Q: What does r2SCAN give for a (1 0 0)-oriented surface of orthorhombic Sc2GeS4 in Pnma, orthorhombic?
A: The surface energy per unit area is 0.4 J m-2.

Task: estimate the PBEsol result for the (10-13) surface of La3Bi2Se in P-3m1.
Answer: surface energy per unit area 0.7 J m-2

Task: estimate the r2SCAN result for hexagonal Gd2CCl in P63/mmc, hexagonal.
Answer: E_f -1.3 eV atom⁻¹

Task: estimate the r2SCAN result for tetragonal SmRuGe in P4/nmm, tetragonal.
Answer: clean-limit London penetration depth (r2SCAN, with any spin-orbit correction) 75 nm, ξ_0 (clean limit, r2SCAN + any SOC correction) 468 nm, λ × mean-squared phonon energy from r2SCAN (SOC correction included, if any) 117 meV² and electron-phonon-coupling-weighted log-average phonon energy 13.2 meV

Q: What does r2SCAN give for trigonal LaScTeO6 in P-31c, trigonal?
A: The κ_lat along the a axis at 300 K from the phonon Boltzmann equation in r2SCAN is 6.14 W m⁻¹ K⁻¹, the lattice thermal conductivity along the b axis at 300 K (BTE, r2SCAN) is 6.14 W m⁻¹ K⁻¹, the phonon thermal conductivity along the c axis at 300 K from r2SCAN Boltzmann transport calculations is 5.14 W m⁻¹ K⁻¹, the cutoff MFP giving half of the total lattice thermal conductivity at 300 K by the BTE with the r2SCAN meta-GGA is 21.1 nm, the Tr(κ_L)/3 of the isotopically pure material at 300 K (BTE, r2SCAN functional) is 5.83 W m⁻¹ K⁻¹ and the four-phonon contribution to the total scattering rate of heat-carrying phonons at 300 K (BTE, r2SCAN) is 4.4 %.

Task: estimate the r²SCAN+rVV10 result for orthorhombic AgPSe in Pnma, orthorhombic.
Answer: B_0 56 GPa

Q: What does PBEsol give for tetragonal Ni7Al in I4/mmm, tetragonal?
A: The magnetic moment is 0.3 μB per atom.

Task: estimate the anisotropic Eliashberg theory in r²SCAN result for hexagonal YNi4In6 in P-6m2, hexagonal (spin-orbit: if heavy).
Answer: T_c (anisotropic Eliashberg, r2SCAN, any SOC correction included) 0.3 K

Q: What does r2SCAN give for orthorhombic Ba3Ti2O7 in Fmm2, orthorhombic?
A: The atomic volume is 14 Å³ per atom.

Experiment gives HfGa3 (I4/mmm) a formation enthalpy of -169.6 kJ/mol (298 K, direct synthesis calorimetry).
Task: estimate the r2SCAN result for D022 HfGa3 in I4/mmm, tetragonal.
Answer: E_f -0.4 eV atom⁻¹

Q: What does r2SCAN give for BaZnIn in C2/m?
A: The magnetic moment is 0.0 μB per atom.

Q: What does r²SCAN+rVV10 give for monoclinic OsAsP in P2/m, monoclinic?
A: The lattice contribution to the thermal conductivity at 300 K, maximized over direction (Boltzmann equation, r2SCAN functional) is 34.87 W m⁻¹ K⁻¹.